Simulation summary

r²SCAN predicts that a neutral vacant S site (Va<sub>S</sub>) in Pd<sub>8</sub>In<sub>2</sub>S (P4/mmm, No. 123) (S-rich growth conditions) has a formation energy of 2.0 eV. RPBE predicts that the LiNiRuSi (110) surface (F-43m, No. 216) (remark: on (110), with the saddle 0.06 eV below the gas) has an E<sub>a</sub>(H<sub>2</sub>O(g) dissociative adsorption, RPBE) of 0.00 eV. r²SCAN gives the (10-10) surface of ScS (P63/mmc) an adsorption energy of the undissociated NH<sub>3</sub> molecule with the r²SCAN meta-GGA of -1.04 eV. r²SCAN predicts that the Sr<sub>2</sub>PdAl<sub>2</sub> (110) surface (Immm, No. 71) has a surface energy σ of 0.7 J/m^2. r²SCAN gives MnCo5Ga2 (P4/mmm) a density ρ of 8.81 g/cm3, a decomposition energy (negative if stable) of -25 meV atom⁻¹, an E<sub>coh</sub> of 4.24 eV atom⁻¹ and a total DOS at the Fermi energy of 0.38 per eV per atom. GGA-PBEsol predicts that Ti6IrGa (Pm-3) has a ΔH<sub>f</sub> of -0.4 eV atom⁻¹. r²SCAN predicts that ErOF (R-3m) has a B<sub>0</sub> of 157 GPa. HSE gives Ge<sub>2</sub>As<sub>2</sub>O<sub>7</sub> (C2/c, No. 15) a calculated minimum vertical gap between the valence and conduction bands of 5.59 eV, a calculated band gap with SOC of 5.58 eV, a density ρ of 2.97 g/cm3 and a decomposition energy (negative if stable) of 40 meV atom⁻¹. r²SCAN gives the HfZr<sub>2</sub>N (001) surface (Cmc2<sub>1</sub>, No. 36) an adsorption energy of the undissociated H<sub>2</sub>O molecule with the r²SCAN meta-GGA of -0.92 eV. r²SCAN gives spinel magnesium gallate a hole self-trapping energy of 0.47 eV, a hole polaron level depth (ε<sub>pol</sub> − E<sub>VBM</sub>) of 1.75 eV and an energy level above the VBM of a hole self-trapped on O of 1.75 eV. r2SCAN+rVV10 gives CsSmCdSe<sub>3</sub> (Cmcm, No. 63) a volume per atom of 32 Å^3/atom. When it is measured, the volume is 31.66 Å³/atom (153 K, diffraction). r²SCAN predicts that Ta2NbRu (Fm-3m) has a B<sub>0</sub> of 234 GPa. the study of a defect (r2SCAN+rVV10, against HSE06's band edges) predicts that substitutional Li on the In site (Li<sub>In</sub>) in In<sub>7</sub>Te<sub>10</sub> (R32, No. 155) has a defect formation energy E<sub>f</sub> (E<sub>F</sub> at midgap, most favorable chemical potentials) of 0.94 eV. r2SCAN+rVV10 predicts that the (021) surface of ZrGe2 (Cmcm) has an E<sub>vac</sub> − E<sub>F</sub> of 4.7 eV. G₀W₀@r2SCAN (with r2SCAN's spin-orbit coupling added) predicts that Tl<sub>2</sub>InGaTe<sub>4</sub> (I-42m, No. 121) has a calculated smallest direct gap from G0W0 with spin-orbit coupling of 1.14 eV and a calculated ΔE<sub>g</sub> (direct minus fundamental, SOC-corrected G0W0) of 0.05 eV. HSE predicts that strontium orthoarsenate (R-3m, No. 166) has a net spin moment of 0.0 Bohr magnetons per atom. r2SCAN+rVV10 predicts that the (201) surface of Rb2Pb2Te3 (C2/c) has a surface energy σ of 0.3 J/m^2. r2SCAN+rVV10 predicts that BiSeS<sub>5</sub> (P1, No. 1) has a hole polaron level depth (ε<sub>pol</sub> − E<sub>VBM</sub>) of 0.63 eV and a hole self-trapping energy of 0.221 eV. HSEsol predicts that PbSn3Te4 (Pm-3m) has a net spin moment of 0.0 Bohr magnetons per atom. r²SCAN gives La<sub>2</sub>SbO (P4/nmm, No. 129) an area-weighted mean surface energy from the Wulff construction of 0.72 J/m^2, a surface area fraction of the dominant form on the equilibrium crystal shape of 37 %, a flatness of the equilibrium crystal shape of 1.31, an elongation of the equilibrium morphology of 1, a sphericity (Wulff construction) of 0.89 and a ΔE<sub>f</sub> (5 nm particle) of -2.178 eV atom⁻¹. r²SCAN gives Ti<sub>4</sub>ZnAl<sub>5</sub> (P4/m, No. 83) a B<sub>0</sub> of 118 GPa. r²SCAN gives TlC4N4H2 (C2/c) a volume per atom of 13 Å^3/atom. When it is measured, the volume is 12.35 Å³/atom (100 K, diffraction). HSE predicts that Ba<sub>7</sub>SrBi<sub>16</sub>O<sub>48</sub> (P-31m, No. 162) has a calculated bandgap energy of 2.8 eV. r²SCAN predicts that Mg<sub>4</sub>ZnO<sub>5</sub> (I4/m, No. 87) has a hole self-trapping energy of 0.48 eV and a hole polaron level depth (ε<sub>pol</sub> − E<sub>VBM</sub>) of 1.21 eV. r²SCAN gives the LiAl<sub>12</sub> (100) surface (I4/mmm, No. 139) a surface energy σ of 0.8 J/m^2. r2SCAN+rVV10 gives Ag8Hg3Sn4TaSe16 (P1) a volume per atom of 27 Å^3/atom. r²SCAN gives Ag<sub>16</sub>Hg<sub>7</sub>Ge<sub>8</sub>NbO<sub>32</sub> (P1, No. 1) a density ρ of 7.43 g/cm3, a decomposition energy (negative if stable) of 102 meV atom⁻¹, an E<sub>coh</sub> of 3.66 eV atom⁻¹ and a total DOS at the Fermi energy of 0.05 per eV per atom. r2SCAN+rVV10 gives the Na<sub>2</sub>In<sub>2</sub>GeSe<sub>6</sub> (110) surface (Cc, No. 9) (remark: perhaps lowered by a distortion) a surface energy σ of 0.4 J/m^2. r2SCAN+U, scaled to measurement predicts that LiZn<sub>2</sub>GaSe<sub>4</sub> (I-42m, No. 121) has a Mn²⁺ emission energy (r2SCAN+U) of 2.13 eV. r²SCAN predicts that Ta<sub>2</sub>WRu (Fm-3m, No. 225) has a ΔH<sub>f</sub> of -0.3 eV atom⁻¹. r²SCAN gives Nb<sub>3</sub>Te (Pm-3n, No. 223) a calculated bandgap energy of 0.0 eV. Measurements on it find a band gap of 0 eV (A15, a metal, no gap). r²SCAN predicts that the Sr<sub>3</sub>Hg<sub>2</sub>Tl (010) surface (Cmmm, No. 65) (remark: on (010), N next to Sr, H to Hg and Sr) has an energy barrier for NH<sub>3</sub> dissociation from the molecularly adsorbed state (r²SCAN) of 1.16 eV, an E<sub>a</sub>(NH<sub>3</sub>(g) dissociative adsorption, r2SCAN) of 0.46 eV and a TS energy for NH<sub>3</sub> bond scission calculated with the r2SCAN meta-GGA of 0.461 eV.